{"formula": "NaCuIn2Se4", "sg": "No. 42", "xc": "PBEsol", "optical absorption threshold at 10 per micron [eV]": 1.432, "optical reflectance for 589 nm light [%]": 24.30, "refractive index n (λ = 589 nm)": 2.692, "extinction coefficient at 589 nm": 0.771, "refractive index n (λ = 193 nm)": 1.828, "extinction coefficient at 193 nm": 2.015}
{"formula": "Cd2NF", "sg": "No. 227", "xc": "PET-MAD-S 1.6 (machine-learned potential)", "remark": "without LO-TO splitting", "maximum zone-center phonon frequency (no LO-TO splitting) [cm-1]": 553}
{"formula": "B11 TiAu", "sg": "P4/nmm", "case": "-1.6% uniaxial strain along [001]", "xc": "vdW-DF", "average volume per atom [Å³ per atom]": 17.8, "experiment": "unstrained TiAu (Pm-3m): volume 17.23 Å³/atom (diffraction)"}
{"formula": "Rb2VCl2Br4", "sg": "No. 139", "case": "spin spiral, turn angle 120°", "xc": "PBEsol", "magnetic moment [μ_B/atom]": 0.00}
{"formula": "Nb2Ge", "sg": "I4/mmm", "xc": "MS0", "near-Fermi-level density of states (DOS, window half-width ≈ 0.2 eV) [states/eV per atom]": 0.499, "average electron speed at the Fermi level [10⁵ m/s]": 4.731}
{"formula": "Cu2SiSeS2", "sg": "Cc", "xc": "HSE06", "calculated lowest direct band-gap energy E_dir [eV]": 2.046, "harmonic average of the effective mass of holes over crystal directions [mₑ]": 0.603}
{"formula": "NbTe2", "sg": "No. 42", "xc": "SCAN+rVV10", "near-Fermi-level density of states (DOS, window half-width ≈ 0.2 eV) [states/eV per atom]": 0.886, "average electron speed at the Fermi level [10⁵ m/s]": 2.694}
{"formula": "NbMn3Ga2C2", "sg": "P3m1", "case": "spins alternating (11-20) planes", "xc": "PBEsol", "near-Fermi-level density of states (DOS, window half-width ≈ 0.4 eV) [states/eV per atom]": 0.812, "largest atomic spin magnetic moment [μB]": 1.730, "total energy relative to the ferromagnetically initialized calculation [meV per Mn atom]": 84.42}
{"formula": "TiW2Re4", "sg": "No. 107", "xc": "PET-MAD-S 1.6 (machine-learned potential)", "remark": "without LO-TO splitting", "maximum zone-center phonon frequency (no LO-TO splitting) [cm-1]": 284}
{"formula": "CaPb2Nb3O9", "sg": "No. 164", "xc": "PBEsol", "average volume per atom [Å³ per atom]": 13.0}
{"formula": "CO2", "sg": "P42/mnm", "case": "at 0.5 GPa", "xc": "LDA", "average volume per atom [Å³ per atom]": 11.7, "experiment": "CO2 (Pa-3) at ambient pressure: volume 14.82 Å³/atom (150 K, diffraction)"}
{"formula": "VSnPtS6", "sg": "No. 8", "xc": "r²SCAN+D3(BJ)", "magnetic moment [μ_B/atom]": 0.11}